crystal; symmetry; system; measured; functional; volume [Å³/atom]
Ag3PS4; Pmn21; +3.6% biaxial strain in the (001) plane; unstrained Ag3PS4 (Pmn21): volume 21.32 Å³/atom (diffraction); r2SCAN; 22.0
L21 Co₂FeAl; -; uniaxial [001] strain of +1%; -; PBE; 11.7
ScAlO₃; C2/m, monoclinic; -1.5% biaxial strain parallel to (001); unstrained ScAlO3 (Pnma): volume 9.30 Å³/atom (293 K, diffraction); LDA; 9.9
LaScTa₂O₈; Cm, monoclinic; -; -; PBEsol; 13.3